DFT results

| formula | symmetry | system | theory | remark | result | observed |
|---|---|---|---|---|---|---|
| BiSbSe4Sn | - | isolated sheet | revPBE | doubtful | IP 5.31 eV | - |
| In2GeSiO7 | Cm | neutral O vacancy (site 4 of 5), 33-atom cell, from the pure elements | revPBE | doubtful: it includes the strain energy of another functional's geometry | energy of formation 4.68 eV | - |
| (100) ordered GaP0.5As0.5 surface | Pmn21, orthorhombic | 3.9 Å slab | MACE-MPA-0 (machine-learned potential) | - | specific surface energy 0.59 J/m² | - |
| RhSi | P21/c | (010) surface, 6.9 Å film | SCAN | doubtful: it includes the strain energy of another functional's geometry | specific surface energy 1.87 J/m² | - |
| Mo2ReS8V | - | isolated sheet | PBE | - | formation energy from the elements -0.84 eV atom⁻¹ | - |
| rock-salt NZr | Fm-3m, cubic | P replacing N, site fraction 1/16 | AM05 | - | electronic density of states near the Fermi level (within about 0.4 eV) 0.328 states/eV per atom | - |
| Al2NP | R3m, rhombohedral | - | HSE06 | - | calculated band gap Eg 0.22 eV | - |
| CdSe | Fm-3m | (001) surface, 17.0 Å film | PBE+D3(BJ) | doubtful | electronic density of states near the Fermi level (within about 0.2 eV) 0.177 states/eV per atom | - |
| CaMgSi | Pnma | (010) surface, 8.8 Å film | HSE06 | - | calculated band gap Eg 0.69 eV | bulk CaMgSi (Pnma): band gap 0.26 eV (photoemission) |
| Al3Ga2InTe6 | - | isolated sheet | r2SCAN | doubtful | IP 5.28 eV | - |
| Ni3Pd2 | - | (100) thin film, parent-cubic {211} orientation, thickness of about 7 Å, with replacement of the outermost palladium by indium | PBEsol | - | workfunction 4.47 eV | - |
| Cu2Al3 | - | (0001) film, about 10 Å thick | PW91 | - | electronic density of states near the Fermi level (within about 0.2 eV) 0.378 states/eV per atom | - |